First-principles data

Crystal, Symmetry, Case, Method, Volume [Å³ per atom], measured
Cs2MgGe, Cmcm, -, DFT-HSE06, 43.3, -
HfTe5, Cmcm, -3% uniaxial strain along [100], SCAN+rVV10, 32.6, unstrained HfTe5 (Cmcm): volume 32.95 Å³/atom (diffraction)